NaNiO2 in P21/c, no. 14 | DFT (PBEsol) | V/N: 9.8 Å³ per atom; vs lab value: NaNiO2 (C2/m): volume = 9.98 Å³/atom (diffraction)
HgPb4S5 in R-3m | DFT (r2SCAN) (remark: doubtful) | m_e*: 0.25 mₑ
SrRhAl6 in P4/mmm, no. 123 | WC | density of states N(E) averaged over approximately E_F ± 0.2 eV: 0.352 states/eV per atom
PdPtNi8 in P4/m, no. 83 | AM05 | density of states N(E) averaged over approximately E_F ± 0.4 eV: 1.528 states/eV per atom | spin polarisation near the Fermi level: -62.50 % | largest local spin magnetic moment μ_spin: 0.676 μ_B
Ta3VRh4 in I4/mmm, no. 139 | DFT (r2SCAN) | V/N: 15.1 Å³ per atom
FeCoGa2 in C2/m, no. 12 | SOGGA11 | density of states N(E) averaged over approximately E_F ± 0.4 eV: 0.988 states/eV per atom | spin polarisation near the Fermi level: -21.36 % | largest local spin magnetic moment μ_spin: 0.489 μ_B
AuInSb in P4/nmm | hybrid DFT (HSE06) | calculated band gap E_g: 0.00 eV
LaAu3Cu2 in P6/mmm, no. 191 | MACE-MPA-0 (machine-learned potential) | single-crystal elastic constant C44: 32.68 GPa | Poisson's ratio (Voigt–Reuss–Hill average): 0.349 | longitudinal wave speed c_L in a polycrystal: 3.370 km s⁻¹ | transverse sound velocity v_t of the polycrystalline aggregate: 1.622 km s⁻¹ | Debye temperature from elastic constants: 201.8 K